DFT results

Ba2V2O7 in C2/m by r2SCAN-L → calculated band gap 3.41 eV [experimental value: Ba2V2O7 (P-1): band gap = 3.09 eV (powder, UV-visible absorption edge)]
SrAgNiZn in R3m by HSE06 → calculated band gap 0.00 eV
CaAg3Ga in I4mm, on the lattice of SrAg3Ga by r2SCAN+SOC → calculated band gap 0.00 eV
CsScS₂O₈ in P3̄m1 by LDA → calculated band gap 4.30 eV